Simulation summary

lithium scandium oxide (I4_1/amd, tetragonal) was studied in r2SCAN, where its theoretical minimum direct band gap equals 4.521 eV.
carbon (Fd-3m, cubic) was studied in LDA, where its theoretical minimum direct band gap equals 5.632 eV. When it is measured, the smallest direct gap is 7.3 eV (diamond, 298 K).
rock-salt strontia (-2% biaxial strain in the (001) plane) was studied in GW (G0W0 from PBE), where its theoretical minimum direct band gap equals 4.903 eV. Experimentally, unstrained SrO (NaCl type, Fm-3m) has a smallest direct gap of 5.79 eV (single crystal, 2 K, direct gap at X point).
Within GW (G0W0 from PBE), BN (F-43m) (+2.4% uniaxial strain along [110], other dimensions held) is found to have a theoretical minimum direct band gap of 10.57 eV. In experiments on BN (hexagonal (layered), P63/mmc), the smallest direct gap is 6.42 eV (film, 300 K, photocurrent excitation spectroscopy).
Within HSE06@PBE, zinc-blende carborundum (-3.6% biaxial strain in the (001) plane) is found to have a theoretical minimum direct band gap of 5.758 eV. Experimentally, unstrained SiC (cubic, F-43m) has a smallest direct gap of 6.0 eV (300 K).
Within HSE06@PBE, rock-salt barium monotelluride (Fm-3m, cubic) (at 2 GPa) is found to have a theoretical minimum direct band gap of 2.433 eV.
Within rSCAN, GaAl2NP2 (P3m1, trigonal) (-2.25% biaxial strain in the (0001) plane, other dimensions held) is found to have a theoretical minimum direct band gap of 0.520 eV.
Within GW (G0W0 from PBE), B3 zinc(II) oxide (+1.5% biaxial strain in the (111) plane) is found to have a theoretical minimum direct band gap of 1.703 eV. In the lab, unstrained ZnO (zinc blende, F-43m) shows a band gap of 3.27 eV.
NaTlSe2 (R-3m) was studied in r²SCAN0, where its theoretical minimum direct band gap equals 1.764 eV.
Within r²SCAN+D4, the calcium zinc antimonide CaZn2Sb2 (P-3m1, trigonal) is found to have a theoretical minimum direct band gap of 0.167 eV. When it is measured, the band gap is 0.26 eV (polycrystal, thermal gap from the Seebeck maximum).
wurtzite aluminium antimonide was studied in r²SCANh, where its theoretical minimum direct band gap equals 1.857 eV. As measured, AlSb (phase not stated) has a smallest direct gap of 2.3 eV (298 K, at zone centre).
Within PBEsol, CaGaSiH (P3m1, trigonal) (remark: doubtful: the gap is so narrow that the bands may be crossed or inverted) is found to have a theoretical minimum direct band gap of 1.187 eV.
Within GW (G0W0 from PBE), cassiterite (stannic oxide) is found to have a theoretical minimum direct band gap of 2.412 eV. When it is measured, the band gap is 3.6 eV (300 K, optical).
Within r²SCAN+D4, the strontium magnesium nitride SrMg2N2 (P-3m1, trigonal) (-1.6% uniaxial strain along [11-20]) is found to have a theoretical minimum direct band gap of 2.442 eV.
Within HSE06@PBE, cristobalite-type BPO4 (I-4) (+1.5% biaxial strain in the (110) plane) is found to have a theoretical minimum direct band gap of 9.585 eV.
the sodium indium sulfide NaInS2 (R-3m, rhombohedral) was studied in optB88-vdW, where its theoretical minimum direct band gap equals 1.867 eV.